DFT results

crystal	space group	system	theory	remark	result	experiment
MnSr2O3	No. 71	-1% uniaxial strain parallel to [010]	DFT-r2SCAN	-	net moment 0.58 μB/atom	-
Cu4PtNb	No. 216	+0.8% (110) biaxial strain	DFT-r2SCAN	-	calculated band gap 0.00 eV	-
CoFeTiSi	No. 216	-	MS-B86bl	-	volume 11.5 Å³/atom	-
FeSc	No. 221	-	HISS	without LO-TO splitting	top optical phonon 208 cm-1	-
GaCu2Rh	No. 123	+2% uniaxial strain parallel to [110]	DFT-r2SCAN	-	mean transverse strain -0.571 %	-
B19 PdTi	-	-	PET-MAD-S 1.6 (machine-learned potential)	-	lowest optical phonon at the zone centre (negative if imaginary) 86.47 cm⁻¹	-
ScSr2O3Cl	No. 129	-1.5% uniaxial strain parallel to [110]	DFT-r2SCAN	-	lattice constant a 4.054 Å; lattice constant c 14.20 Å; density 4.322 g/cm³; mean distance to the nearest neighbour 2.290 Å; shortest distance from Cl to its first shell of neighbours 3.002 Å; longest distance from Cl to its first shell of neighbours 3.596 Å	unstrained ScSr2O3Cl (P4/nmm): a = 4.081, c = 14.111 Å (single crystal, X-ray diffraction)
IrB4	No. 166	at the lattice parameters of NiB4	DFT-PBEsol	-	resistivity times mean free path, ρλ (along c) 9.462 10⁻¹⁶ Ω m²	-
InGa3P3As	P3m1	-	DFT-PBEsol	-	lowest optical phonon at the zone centre (negative if imaginary) 49.26 cm⁻¹; mean lattice thermal conductivity at 300 K 31.41 W/(m K); lattice thermal conductivity across the c axis at 300 K 34.43 W/(m K); mean lattice thermal conductivity at 300 K with a single isotope of each element 32.20 W/(m K)	-
FeAuO2	No. 166	-	DFT-HSE06	-	energy of formation -1.05 eV/atom	-
AlRh5	No. 123	-	DFT (LDA)	-	volume 13.2 Å³/atom	-
C15 Ru2La	-	-	DFT-r2SCAN	without LO-TO splitting	top optical phonon 222 cm-1	-
K2B2ZrO6	No. 166	-	mBJ	-	calculated smallest direct gap 4.875 eV	-
Sn2Pb2S3Se	Pmmm	-	DFT-r2SCAN	-	volume 26.3 Å³/atom	-
Pt3Hf2Ca	No. 123	-	DFT-r2SCAN	-	volume 19.7 Å³/atom	-
AuCuK2O4	No. 38	-	DFT-PBEsol	doubtful	mean electronic relative permittivity 3.702; long-wavelength refractive index (mean over directions) 1.924	-